Calculated properties

Task: estimate the GGA-PBEsol result for Cd4MnPd5 (P4/mmm) (spins ferromagnetic).
Answer: cell parameter a 2.997 Å, cell parameter along the c axis 17.88 Å, calculated density 10.73 g/cm³ and mean nearest-neighbour distance 2.752 Å

Task: estimate the HSE06 result for PbIn2SnO6 (R-3).
Answer: theoretical direct gap E_g,dir 3.054 eV

Task: estimate the HISS result for Y2RePt3Si4 (P-4m2).
Answer: theoretical VBM–CBM gap 0.00 eV

Q: What does MACE-MPA-0 (machine-learned potential) give for ZnCu2SiTe3S (Pc)?
A: The bulk modulus B_0 is 52 GPa.

Task: estimate the r²SCAN result for FeCo2Ga3 (P4/mmm) (remark: doubtful: it relaxed to a cell whose proportions differ from the given one's by over 8%; without LO-TO splitting).
Answer: highest phonon wavenumber at q = 0 (without LO–TO splitting) 258 cm^-1

Q: What does PET-MAD-S 1.6 (machine-learned potential) give for Nb3SbO8F4 (Pmm2) (remark: without LO-TO splitting)?
A: The highest phonon wavenumber at q = 0 (without LO–TO splitting) is 1009 cm^-1.

Q: What does WC give for Ba5Pt2Sn (I4/mcm) (remark: doubtful: it includes the strain energy of another functional's geometry)?
A: The E_f is -0.73 eV per atom.

In the lab, unstrained MnFeCoNi (fcc, Fm-3m) shows a saturation moment per atom of 0.19 μB (as-cast, not at 0 K).
Task: estimate the WC result for MnFeCoNi (Pmm2) (on the lattice of MnFePtNi).
Answer: net magnetization 0.15 μB per atom

Task: estimate the GGA-PBEsol result for FeRh2Ga3 (P4/mmm).
Answer: volume per atom 12.8 Å³/atom

Task: estimate the RS-DDH result for C2N2 (Pbca) (at 2 GPa).
Answer: theoretical VBM–CBM gap 7.56 eV

Q: What does GGA-PBEsol give for Mn2Co21B6 (Fm-3m)?
A: The density of states within about 0.4 eV of the Fermi energy is 1.226 states/eV per atom, the electron spin polarization in an energy window around E_F is -19.64 % and the maximum local spin moment is 2.333 Bohr magnetons.

Measurements on ScB2 (P6/mmm) find a formation enthalpy of -307 kJ/mol (298 K, solute-solvent drop calorimetry).
Q: What does LDA give for AlB2-type ScB2?
A: The E_f is -0.92 eV per atom.

Task: estimate the GGA-PBEsol result for TiNb3Pd12 (P-3m1).
Answer: density of states within about 0.4 eV of the Fermi energy 0.869 states/eV per atom

Task: estimate the r²SCAN result for Zn2Pb2SSe2Te (Amm2) (remark: doubtful).
Answer: hole eff. mass (directional harmonic avg.) 0.557 m0

Q: What does r²SCAN+rVV10 give for a sheet of WMo2ReS8 (+2% uniaxial strain along a shortest lattice vector)?
A: The E_vac − E_F is 4.30 eV.

Q: What does rSCAN give for Cs2TaOCl5 (I4mm)?
A: The hole eff. mass (directional harmonic avg.) is 2.250 m0.

Task: estimate the AM05 result for Zn2LaAuTe4 (P2/m).
Answer: density of states within about 0.2 eV of the Fermi energy 0.166 states/eV per atom

Task: estimate the MACE-MPA-0 (machine-learned potential) result for Lu2Fe17 (R-3m).
Answer: shear modulus (VRH average) 68.84 GPa, Hill-averaged Young's modulus 172.4 GPa, elastic tensor component C11 202.8 GPa, elastic tensor component C12 67.11 GPa, elastic tensor component C13 72.37 GPa and elastic tensor component C33 217.5 GPa

Q: What does HSE06 give for Cd2Hg3S2Se3 (Cm) (-2.4% biaxial strain in the (100) plane)?
A: The theoretical VBM–CBM gap is 0.60 eV.

Q: What does r²SCAN give for YTaN2O (Ima2) (remark: doubtful: it includes the strain energy of another functional's geometry)?
A: The E_f is -2.17 eV per atom.

Q: What does GGA-PBEsol give for Mo2CrTaN4 (P-3m1)?
A: The volume per atom is 9.6 Å³/atom.

Q: What does MACE-MPA-0 (machine-learned potential) give for Rh2SiAs (Pmc21)?
A: The lowest optical phonon frequency at Γ (imaginary shown as negative) is 77.15 cm^-1.

Task: estimate the GGA-PBEsol result for TaAl2O4 (Imma).
Answer: density of states within about 0.4 eV of the Fermi energy 0.382 states/eV per atom

Task: estimate the LDA result for Sn2VS3Te3 (P3m1).
Answer: density of states within about 0.2 eV of the Fermi energy 0.609 states/eV per atom, electron spin polarization in an energy window around E_F 45.11 % and maximum local spin moment 1.313 Bohr magnetons